{"formula": "magnesium tin oxide (MgSn2O5)", "sg": "Cmc21", "case": "neutral O vacancy (site 4 of 5), 32 atoms/cell", "xc": "RS-DDH", "calculated largest gap near E_F [eV]": 2.874, "calculated HOMO-LUMO gap [eV]": 2.874}
{"formula": "FeSO4F", "sg": "C2/c", "experimental value": "ordered moment 4.32 μB (for Fe, at 2 K, by neutron diffraction)", "xc": "B3PW91", "remark": "not the ground state", "calculated largest gap near E_F [eV]": 3.247, "calculated HOMO-LUMO gap [eV]": 3.247, "maximum local spin moment [μB]": 4.297}
{"formula": "potassium sodium vanadium oxide (KNa2VO4)", "sg": "I-42m", "case": "substitutional Hg on the Na site, 1 out of 8", "xc": "CAM-B3LYP", "remark": "doubtful", "calculated largest gap near E_F [eV]": 3.947}
{"formula": "Mg2SiO4", "sg": "P-3m1", "case": "Bi substituting for Si, 1 in 6", "experimental value": "undoped Mg2SiO4 (forsterite, Pnma): band gap 8.7 eV (300 K, normal-incidence specular reflectance)", "xc": "HISS", "calculated largest gap near E_F [eV]": 2.995, "calculated HOMO-LUMO gap [eV]": 2.118, "total spin moment per cell [μB]": 1, "maximum local spin moment [μB]": 0.304}
{"formula": "hafnium zirconium platinum selenide (HfZrPtSe6)", "sg": "P3m1", "xc": "HSE", "calculated largest gap near E_F [eV]": 0.508, "calculated HOMO-LUMO gap [eV]": 0.508}
{"formula": "GaBAs2", "sg": "Fmm2", "case": "neutral Ga-on-B antisite (site 1 of 2), 32-atom cell", "xc": "vdW-DF2", "calculated largest gap near E_F [eV]": 0.426, "calculated HOMO-LUMO gap [eV]": 0.426}
{"formula": "BeZn3S4", "sg": "P-43m", "case": "Cd substituting for Zn, 1 in 12", "xc": "r²SCAN", "calculated largest gap near E_F [eV]": 3.193, "calculated HOMO-LUMO gap [eV]": 3.193}
{"formula": "Eu2H3Cl", "sg": "P-3m1", "case": "substitutional Se on the Cl site, 1 out of 4", "xc": "HISS", "calculated largest gap near E_F [eV]": 1.268, "calculated HOMO-LUMO gap [eV]": 0.429, "total spin moment per cell [μB]": 55, "maximum local spin moment [μB]": 6.796}
{"formula": "intermetallic SrCaAgBi", "sg": "F-43m", "xc": "HSE", "remark": "doubtful", "calculated largest gap near E_F [eV]": 0.646, "calculated HOMO-LUMO gap [eV]": 0.646}
{"formula": "intermetallic Ra2Sn", "sg": "Fm-3m", "case": "neutral Sn-on-Ra antisite, 24 atoms/cell", "xc": "r²SCAN", "calculated largest gap near E_F [eV]": 0.230, "calculated HOMO-LUMO gap [eV]": 0.230}
{"formula": "strontium tin oxide", "sg": "C2221", "experimental value": "SrSnO3 (Pnma): band gap 4.1 eV", "xc": "GW (G₀W₀@r2SCAN)", "calculated largest gap near E_F [eV]": 4.024, "calculated HOMO-LUMO gap [eV]": 4.024}
{"formula": "bismuth oxyselenide", "sg": "I4/mmm", "xc": "RS-DDH", "calculated largest gap near E_F [eV]": 1.013, "calculated HOMO-LUMO gap [eV]": 1.013}
{"formula": "barium iron oxide (Ba3FeO4)", "sg": "R-3c", "case": "substitutional Cu on the Fe site, 1 out of 4", "xc": "GGA-PBEsol", "calculated largest gap near E_F [eV]": 0.990, "calculated HOMO-LUMO gap [eV]": 0.000}
{"formula": "InGa3P3As", "sg": "Cm", "case": "substitutional Sb on the P site (site 2 of 4), 1 out of 12", "xc": "HSE", "calculated largest gap near E_F [eV]": 1.599, "calculated HOMO-LUMO gap [eV]": 1.599}
{"formula": "tetragonal strontium titanium oxide", "sg": "I4/mcm", "case": "substitutional Ba on the Ti site, 1 out of 8", "experimental value": "undoped SrTiO3 (I4/mcm): band gap 3.2 eV (single crystal, 4.2 K, spectroscopic ellipsometry)", "xc": "GGA-PBEsol", "calculated largest gap near E_F [eV]": 1.464, "calculated HOMO-LUMO gap [eV]": 0.064}
{"formula": "MoWO6", "sg": "P4mm", "xc": "PBE0", "calculated largest gap near E_F [eV]": 1.943, "calculated HOMO-LUMO gap [eV]": 1.943}
{"formula": "H2CuFe2As2O10", "sg": "P-1", "case": "substitutional P on the As site, 1 out of 4", "xc": "HSE", "remark": "not the ground state; doubtful", "calculated largest gap near E_F [eV]": 3.509, "calculated HOMO-LUMO gap [eV]": 3.509, "total spin moment per cell [μB]": 18, "maximum local spin moment [μB]": 4.266}
{"formula": "Na2YBiTe4", "sg": "P2/m", "case": "Sn substituting for Bi, 1 in 4", "xc": "r²SCAN", "calculated largest gap near E_F [eV]": 1.291, "calculated HOMO-LUMO gap [eV]": 0.000}
{"formula": "cubic potassium cesium antimonide", "case": "substitutional Rb on the Cs site, 1 out of 8", "experimental value": "CsK2Sb (cubic, AlCu2Mn type, Fm-3m): band gap 1.0 eV (p-type)", "xc": "DSH", "calculated largest gap near E_F [eV]": 1.771, "calculated HOMO-LUMO gap [eV]": 1.771}
{"formula": "rock-salt indium(III) nitride", "sg": "Fm-3m", "case": "substitutional vanadium on the In site, 1 out of 16", "experimental value": "undoped InN (wurtzite, P63mc): band gap 0.69 eV (0 K)", "xc": "revM06", "remark": "doubtful: the run may have ended in a false, metastable or unconverged electronic or spin state", "calculated largest gap near E_F [eV]": 2.546, "calculated HOMO-LUMO gap [eV]": 2.546}
{"formula": "strontium copper fluoride (SrCuF4)", "sg": "I4/mcm", "case": "substitutional O on the F site, 1 out of 16", "xc": "r²SCAN", "calculated largest gap near E_F [eV]": 2.530, "calculated HOMO-LUMO gap [eV]": 0.646}
{"formula": "Fr2LiAlF6", "sg": "P-3m1", "xc": "PBE0", "calculated largest gap near E_F [eV]": 9.198, "calculated HOMO-LUMO gap [eV]": 9.198}
{"formula": "In8PAs6Sb", "sg": "Fmm2", "case": "substitutional Al on the In site (next to 2 As, 1 P and 1 Sb), 1 out of 16", "xc": "HSE", "calculated largest gap near E_F [eV]": 0.502, "calculated HOMO-LUMO gap [eV]": 0.502}
{"formula": "KSrSb", "sg": "P63/mmc", "xc": "HSE", "remark": "doubtful: the step to a band edge, which was taken from another method's bands, may not hold here", "calculated largest gap near E_F [eV]": 0.977, "calculated HOMO-LUMO gap [eV]": 0.977}
{"formula": "GaAl3As4", "sg": "P3m1", "case": "neutral Al vacancy (site 5 of 6), 64-atom cell", "experimental value": "undoped Ga0.25Al0.75As (alloy, F-43m): band gap 2.0 eV (300 K, indirect, Schottky barrier photoresponse)", "xc": "GGA-PBEsol", "calculated largest gap near E_F [eV]": 0.568, "calculated HOMO-LUMO gap [eV]": 0.000}
{"formula": "stibnite antimony(III) sulfide", "case": "substitutional Pb on the Sb site (3-fold site), 1 out of 16", "experimental value": "undoped Sb2S3 (orthorhombic, Pnma): band gap 1.72 eV (298 K, direct)", "xc": "vdW-DF3-opt1", "calculated largest gap near E_F [eV]": 1.206, "calculated HOMO-LUMO gap [eV]": 0.000}
{"formula": "CdHgSSe", "sg": "Pmn21", "case": "neutral S vacancy, 32 atoms/cell", "xc": "HISS", "calculated largest gap near E_F [eV]": 1.898, "calculated HOMO-LUMO gap [eV]": 1.898}
{"formula": "GaBNP", "sg": "Pmc21", "case": "substitutional Al on the B site, 1 out of 8", "xc": "AM05", "calculated largest gap near E_F [eV]": 0.582, "calculated HOMO-LUMO gap [eV]": 0.582}
{"formula": "γ-magnesium orthogermanate", "experimental value": "Mg2GeO4 (spinel, Fd-3m): optical gap 5.1 eV (film, spectroscopic ellipsometry)", "xc": "PBE0", "calculated largest gap near E_F [eV]": 5.989, "calculated HOMO-LUMO gap [eV]": 5.989}
{"formula": "ε-molybdic oxide", "case": "substitutional Au on the Mo site, 1 out of 8", "experimental value": "undoped MoO3 (Pnma): band gap 2.9 eV", "xc": "rVV10", "remark": "doubtful: the cell isn't fully relaxed", "calculated largest gap near E_F [eV]": 0.442, "calculated HOMO-LUMO gap [eV]": 0.442}
{"formula": "TiPtO4", "sg": "I41md", "case": "P substituting for O (next to 2 Pt and 1 Ti), 1 in 24", "xc": "LDA", "remark": "doubtful: the moment doesn't fit the electron count, so bands are partly filled on this k-mesh", "calculated largest gap near E_F [eV]": 0.421, "calculated HOMO-LUMO gap [eV]": 0.000}
{"formula": "magnesium mercury zinc sulfide (Mg2HgZn2S5)", "sg": "Cm", "case": "neutral S vacancy (next to 3 Mg and 1 Zn), 30 atoms/cell", "xc": "DD-r2SCANH", "calculated largest gap near E_F [eV]": 2.592, "calculated HOMO-LUMO gap [eV]": 2.592}